According to PBE+D3(BJ), a free-standing 2D crystal of Pt$_2$Se$_3$Te (No. 156) (2 layers) has a mean NN distance of 2.565 angstrom, a separation of the outermost nuclei along the surface normal of 17.38 angstrom and an avg. interlayer spacing of 9.764 angstrom.
According to WC, the (010) surface of tin germanide (SnGe$_5$) (No. 44) (6.2 Å film, hydrogen-capped) (remark: doubtful: it includes the strain energy of another functional's geometry) has an E$_{surf}$ with the bulk solid and H$_2$ molecules as reference states of 0.254 J/m^2.
At the PBE+D4 level, a neutral Ga vacancy (VGa) in a sheet of gallium telluride (GaTe) (36-atom cell) (remark: doubtful) shows a work function φ of 5.18 eV.
At the r2SCAN level, gallium aluminum phosphide (GaAl$_4$P$_5$) (No. 82) shows a theoretical electronic band gap of 1.93 eV.
At the MACE-MPA-0 (machine-learned potential) level, the (110) surface of antifluorite Li$_2$Se (17.0 Å film) shows a surface energy per unit area of 0.42 J/m^2.
According to r2SCAN, Sb incorporated on the As sublattice (SbAs) in B1 YAs (1 in 16) has an a of 5.851 angstrom, a mean dopant–neighbour distance over the 6 closest atoms of 3.004 angstrom and a change in cell volume per atom of 1.316 %.
According to PBEsol, a neutral Zn vacancy (VZn) (site 2 of 2) in magnesium zinc telluride (MgZn$_3$Te$_4$) (No. 121) (32-atom cell, from the pure elements) has an E$_f$ of 2.43 eV.
According to HSE06@PBE, a sheet of Ga2TeSe (P3m1) (1 layer) (remark: doubtful) has a conduction band minimum below the vacuum level of 3.88 eV.
At the PBEsol level, manganese zirconium oxide (MnZrO$_3$) (No. 161) (remark: not the ground state) shows a maximum local spin moment of 4.292 μB.
At the MACE-MPA-0 (machine-learned potential) level, TiCoGe (P-62m) shows a formation enthalpy of -0.61 eV atom⁻¹.
At the PBE+D3(BJ) level, Ce2O2Te (I4/mmm) shows a mean atomic volume of 20.3 Å³ per atom. In the lab, it shows a volume of 21.38 Å³/atom (diffraction).
According to r2SCAN+D4, theta-Al$_2$O$_3$ has a theoretical smallest direct gap of 5.781 eV. Measurements on Al2O3 (corundum (alpha), R-3c) find an optical gap of 8.8 eV (300 K, optical spectroscopy).
At the MS2 level, the (110) surface of B3 AlP (7.8 Å film) (remark: doubtful: it includes the strain energy of another functional's geometry) shows a surface energy per unit area of 1.05 J/m^2.
According to PBEsol, a neutral Sn vacancy (VSn) (site 2 of 6) in Au-Cu-Sn compound AuCuSn$_2$ (No. 156) (36-atom cell, from the pure elements) has an E$_f$ of 1.41 eV.
At the PW91 level, the (100) surface of lanthanum iridium arsenide (LaIr$_2$As$_2$) (No. 129) (8.7 Å film) (remark: doubtful: it includes the strain energy of another functional's geometry) shows a surface energy per unit area of 0.91 J/m^2.
At the PBE level, Mn incorporated on the Zn sublattice (MnZn) in cadmium zinc telluride (CdZnTe$_2$) (No. 156) (1 in 9) shows a substitution energy E$_{sub}$ of 0.60 eV.
According to r2SCAN, CdGe3S4 (R3m) (remark: doubtful: it includes the strain energy of another functional's geometry) has a formation enthalpy of -0.31 eV atom⁻¹.
According to HSE06@PBE, neutral antisite Ge on the Sn sublattice (GeSn) in SnGeSTe (No. 160) (28-atom cell) has a theoretical maximum bandgap in the neighbourhood of the Fermi energy of 0.679 eV and a theoretical occupied-unoccupied gap of 0.679 eV.
According to PBE, tetragonal PbTiO3 (P4mm) (under +2% of biaxial strain in the (001) plane) (remark: doubtful: it relaxed to a cell whose proportions differ from the given one's by over 8%) has a theoretical maximum bandgap in the neighbourhood of the Fermi energy of 1.792 eV and a theoretical occupied-unoccupied gap of 1.792 eV.
At the PBE+D3(BJ) level, Br substituting for Se (next to 3 Ga) in InGaSe2 (P63mc) (under -1.5% of biaxial strain in the (0001) plane, 25% Br) shows an a of 3.832 angstrom, a c of 16.63 angstrom, a mean dopant–neighbour distance over the 3 closest atoms of 2.783 angstrom and a change in cell volume per atom of 0.567 %.
At the PBEsol level, gallium aluminum oxide (Ga$_3$AlO$_6$) (No. 146) shows a theoretical maximum bandgap in the neighbourhood of the Fermi energy of 3.297 eV and a theoretical occupied-unoccupied gap of 3.297 eV. Experimentally, Al0.5Ga1.5O3 (alloy, monoclinic beta, C2/m) has a band gap of 5.15 eV (film, XPS energy loss onset).
At the PBE+D3(BJ) level, a free-standing 2D crystal of hafnium telluride (HfTe$_2$) (No. 164) (5 layers) shows a density of states N(E) averaged over approximately E$_F$ ± 0.2 eV of 0.287 states/eV per atom.
At the PET-OMAD-S (machine-learned potential) level, the (110) surface of V-Au-Zn compound VAuZn$_2$ (No. 123) (3.9 Å film) shows a surface energy per unit area of 1.44 J/m^2.
According to PBEsol, the (111) surface of Ir-Al compound IrAl$_3$ (No. 221) (8.9 Å film) has a mean NN distance of 2.647 angstrom, a slab thickness d between the centres of the outermost atoms of 6.843 angstrom and a shortest interatomic distance d$_{min}$ of 2.610 angstrom.
According to PBE, the Ta-Nb compound TaNb$_3$ (No. 225) has a density of states N(E) averaged over approximately E$_F$ ± 0.4 eV of 1.385 states/eV per atom, a highest phonon frequency at q = 0 for the cell used in the calculation of 201.9 cm⁻¹ and an alloy formation energy referenced to the Im$\bar{3}$m phases of niobium and tantalum of 0.187 meV atom⁻¹.
At the PBE0 level, magnesium oxide (MgO) (No. 225) shows a theoretical maximum bandgap in the neighbourhood of the Fermi energy of 7.426 eV and a theoretical occupied-unoccupied gap of 7.426 eV. As measured, MgO (Fm-3m) has a band gap of 7.83 eV.
At the PBEsol level, neutral H in an interstitial position (H$_{i}$) in beryllium zinc selenide (BeZnSe$_2$) (No. 160) (28-atom cell, from the pure elements) shows an E$_f$ of 1.96 eV.
At the r2SCAN level, a neutral In-on-Al antisite (site 1 of 2) in ScInAl2O6 (R3) (40-atom cell) shows a mean radial displacement of the defect's first coordination shell (positive outward) of 0.176 angstrom and a greatest distance moved by any host atom of 0.238 angstrom.
According to PET-OMat-S (machine-learned potential), the (100) surface of Pb$_2$SSe (No. 129) (4.3 Å film) has a surface energy per unit area of 0.17 J/m^2.
According to r2SCAN, face-centered cubic Au has a density of states N(E) averaged over approximately E$_F$ ± 0.2 eV of 0.276 states/eV per atom and a mean Fermi velocity ⟨v$_F$⟩ of 14.15 10⁵ m/s.
At the PBE level, neutral antisite Se on the Te sublattice (SeTe) (site 3 of 3) in a sheet of Hf$_3$SSe$_2$Te$_3$ (27-atom cell) shows a work function φ of 4.75 eV.
At the r2SCAN level, Cu incorporated on the Pd sublattice (CuPd) in MgCu2-type BaPd$_2$ (1 in 16) shows a substitution energy E$_{sub}$ of 1.08 eV.